Calculated properties

[WC] ZrWSi in P3m1: calculated bandgap energy = 0.00 eV
[DFT (PBE)] L12 AuCu3 in Pm-3m: average volume per atom = 13.7 Å^3/atom [experiment: volume = 13.08 Å³/atom (diffraction)]
[DFT (PBEsol)] IrRhPt2 in P3m1, No. 156, constrained to the IrRhAl2 lattice: in-plane ρλ product = 4.939 10⁻¹⁶ Ω m², ρλ along the c-axis = 6.493 10⁻¹⁶ Ω m²
[PET-MAD-S 1.6 (machine-learned potential)] BaAlGeH in P3m1, No. 156: average volume per atom = 21.5 Å^3/atom [experiment: volume = 21.32 Å³/atom (300 K, diffraction)]
[r2SCAN meta-GGA] alpha-Sn in Fd-3m: average volume per atom = 35.4 Å^3/atom [experiment: volume = 34.19 Å³/atom (diffraction)]
[PBE0] rocksalt SrTe in Fm-3m, No. 225: calculated bandgap energy = 3.05 eV [experiment: smallest direct gap = 3.6 eV (optical spectroscopy)]
[PET-OMAD-S (machine-learned potential)] AlB2-type LuB2 in P6/mmm, No. 191: elastic modulus C44 = 148.6 GPa, Voigt-Reuss-Hill Poisson ratio ν_VRH = 0.197, polycrystalline P-wave velocity = 5.998 km/s, shear sound speed (polycrystalline) = 3.684 km/s, elastic-constant Debye temperature TD = 545.5 K
[PBE0] ordered Sc0.5Ga0.5N in P3m1, No. 156: calculated bandgap energy = 4.19 eV
[HSE06@PBE] B1 CsF: calculated smallest direct gap = 7.727 eV
[DFT-LDA] ordered Na1.75Li0.25S in P-43m, No. 215: average electron effective mass = 0.29 m_0
[PET-OMAD-S (machine-learned potential)] CaB6 in Pm-3m, No. 221: bulk modulus K = 142 GPa [experiment: bulk modulus = 170 GPa (powder, synchrotron XRD in a diamond anvil cell at room temperature)]
[DFT (PBE)] BeZnS2 in P-4m2, No. 115 (remark: doubtful): average electron effective mass = 0.43 m_0